Calculated properties

AlNO4 (P3121, trigonal) (+4.5% [0001]/[1-100] shear strain) was studied in GLLB-SC, where its calculated smallest direct gap equals 9.278 eV.
CrMgO4 (Cmcm, orthorhombic) (+2% [001] uniaxial strain) was studied in optB88-vdW, where its calculated smallest direct gap equals 2.486 eV.
Within GFN1-xTB (tight binding), ordered Hf0.25Ti0.75O2 (Pmmm, orthorhombic) (+0.8% [010] uniaxial strain) is found to have a calculated smallest direct gap of 1.327 eV.
Within GGA-PBE, a sheet of PbGeO2 is found to have a calculated smallest direct gap of 2.850 eV.
AuAlTi2O6 (Pmm2) (at 5 GPa) was studied in GGA-PBEsol, where its calculated smallest direct gap equals 1.049 eV.
C3Si (P3m1, trigonal) was studied in HSE, where its calculated smallest direct gap equals 4.535 eV.
Within PBE0@PBE, AgAlLi2N2 (Pmn21, orthorhombic) (pressure: 3 GPa) is found to have a calculated smallest direct gap of 2.091 eV.
Within HSE, Ba2O6TiZr (Amm2, orthorhombic) (+3% equibiaxial strain in (001)) is found to have a calculated smallest direct gap of 4.460 eV.
As measured, unstrained CSi (cubic, F-43m) has a smallest direct gap of 6.0 eV (300 K). 24R-CSi (+1.5% [11-20] uniaxial strain) was studied in LDA, where its calculated smallest direct gap equals 2.821 eV.
Within HSE, an atomically thin sheet of MoS2 (+2% equibiaxial in-plane strain) is found to have a calculated smallest direct gap of 2.035 eV.
SnSi2O6 (C222) (+3% biaxial strain in the (100) plane) was studied in r²SCAN, where its calculated smallest direct gap equals 3.427 eV.
BiLi2O6Sb (R3, rhombohedral) was studied in PBE0@PBE, where its calculated smallest direct gap equals 4.134 eV.
MoS5Se3W3 (Pm, monoclinic) was studied in PBE+D3(BJ), where its calculated smallest direct gap equals 1.177 eV.
In the lab, Ga0.5Al1.5O3 (alloy, R-3c) shows a band gap of 7.88 eV (film, XPS energy-loss onset). ordered Ga0.5Al1.5O3 (R3, rhombohedral) (-1.2% equibiaxial strain in (0001)) was studied in GGA-PBE, where its calculated smallest direct gap equals 4.780 eV.
As measured, unstrained OsSi (cubic FeSi type, P213) has a band gap of 0.34 eV (300 K). FeSi-type OsSi (+1% equibiaxial strain in (111)) was studied in GGA-PBE, where its calculated smallest direct gap equals 0.532 eV.
Within PBE0@PBE, Mg3N2O8 (P21/c, monoclinic) (-2% [001] uniaxial strain) is found to have a calculated smallest direct gap of 8.046 eV.